## SrTaNb$_{2}$O$_{6}$ (Amm2), substitutional N impurity at the O site (N$_{\mathrm{O}}$) (next to 2 Nb), 1/18 substitution
DFT (LDA) results
unit-cell edge length a: 2.906 Å
b lattice parameter: 11.59 Å
unit cell dimension c: 7.288 Å
average distance from the dopant site to its 2 nearest neighbors: 1.951 Å
volume change per atom: 0.296 %

## MgCd$_{4}$ZnTe$_{6}$ (Cm), substitutional Al impurity at the Cd site (Al$_{\mathrm{Cd}}$) (site 4 of 4), 1/12 substitution
DFT-PBE results
unit-cell edge length a: 15.29 Å
b lattice parameter: 4.616 Å
unit cell dimension c: 13.05 Å
average distance from the dopant site to its 4 nearest neighbors: 2.709 Å
volume change per atom: -0.105 %

## PdAuSn2 (P-3m1)
DFT-PBE results
unit-cell edge length a: 4.227 Å
unit cell dimension c: 5.705 Å
theoretical density: 10.17 g/cm^3
mean nearest-neighbour distance: 2.801 Å
minimum interatomic distance: 2.784 Å

## SiSe2 (I-42d)
DFT-PBE results
unit-cell edge length a: 5.980 Å
unit cell dimension c: 9.210 Å
theoretical density: 3.752 g/cm^3
mean nearest-neighbour distance: 2.312 Å
minimum interatomic distance: 2.312 Å
experimental value: SiSe2 (Ibam): density 3.65 g/cm³

## C40 MoSi$_{2}$, substitutional In impurity at the Si site (In$_{\mathrm{Si}}$), 1/18 substitution
DFT-PBEsol results
unit-cell edge length a: 4.624 Å
unit cell dimension c: 6.584 Å
average distance from the dopant site to its 10 nearest neighbors: 2.698 Å
volume change per atom: 2.506 %

## MnO (R$\bar{3}$m)
DFT-PBE results
unit-cell edge length a: 3.183 Å
unit cell dimension c: 7.443 Å
experimental value: a = 4.45 Å (NaCl type, rhombohedrally distorted)

## β-PtI2 (P21/c)
DFT-PBEsol results
unit-cell edge length a: 6.743 Å
b lattice parameter: 8.508 Å
unit cell dimension c: 6.865 Å
theoretical density: 7.837 g/cm^3
mean nearest-neighbour distance: 2.595 Å
β angle of the conventional unit cell: 105.0 °
experimental value: density 7.65 g/cm³

## Ru$_{3}$Pt (Pmm2), substitutional Zn impurity at the Pt site (Zn$_{\mathrm{Pt}}$), x_Zn = 25%
DFT (r2SCAN) results
unit-cell edge length a: 2.733 Å
b lattice parameter: 4.319 Å
unit cell dimension c: 4.704 Å
average distance from the dopant site to its 12 nearest neighbors: 2.697 Å
volume change per atom: -0.666 %

## α-BeCl$_{2}$
r2SCAN+D3(BJ) results
remark: doubtful
unit-cell edge length a: 5.144 Å
experimental value: a = 5.285, b = 9.807, c = 5.227 Å (diffraction, on the paper's own axes)

## CdHgTe2 (Cm), Zn substituting for Cd (site 3 of 3), 1 in 9
DFT-PBEsol results
unit-cell edge length a: 15.20 Å
b lattice parameter: 4.580 Å
unit cell dimension c: 12.96 Å
average distance from the dopant site to its 4 nearest neighbors: 2.656 Å
volume change per atom: -1.121 %

## Ti$_{3}$Sb (Pm$\bar{3}$n), substitutional Cd impurity at the Sb site (Cd$_{\mathrm{Sb}}$), x_Cd = 12.5%
DFT-PBE results
unit-cell edge length a: 5.221 Å
average distance from the dopant site to its 12 nearest neighbors: 2.939 Å
volume change per atom: 0.067 %

## α-cadmium sulfate, H dopant on an O site (H_O) (site 3 of 3), substitution level 1/16
DFT-PBEsol results
unit-cell edge length a: 6.556 Å
b lattice parameter: 4.797 Å
unit cell dimension c: 4.816 Å
avg. dopant–NN distance: 1.564 Å
volume change per atom: 2.882 %

## Sn$_{2}$GeSi (Pmm2), substitutional As impurity at the Sn site (As$_{\mathrm{Sn}}$) (next to 2 Ge and 2 Sn), 12.5% As doping, +0.5% biaxial strain in the (001) plane ({001} in the parent tetragonal cell)
DFT (LDA) results
unit-cell edge length a: 4.213 Å
b lattice parameter: 4.266 Å
unit cell dimension c: 5.940 Å
average distance from the dopant site to its 4 nearest neighbors: 2.632 Å
volume change per atom: -1.012 %

## Ca$_{2}$Mg$_{3}$In (R$\bar{3}$m), substitutional Sn impurity at the Mg site (Sn$_{\mathrm{Mg}}$), 1/12 substitution
DFT-PBEsol results
unit-cell edge length a: 6.039 Å
unit cell dimension c: 15.05 Å
average distance from the dopant site to its 6 nearest neighbors: 3.067 Å
volume change per atom: -0.762 %

## Hf2ZrS5Te (P3m1)
PBE+D3(BJ) results
unit-cell edge length a: 3.640 Å
unit cell dimension c: 17.75 Å

## AlIn$_{3}$S$_{6}$ (R3), substitutional Pb impurity at the Al site (Pb$_{\mathrm{Al}}$), 1/4 substitution
DFT-PBEsol results
unit-cell edge length a: 6.497 Å
unit cell dimension c: 17.46 Å
average distance from the dopant site to its 6 nearest neighbors: 2.726 Å
volume change per atom: 3.194 %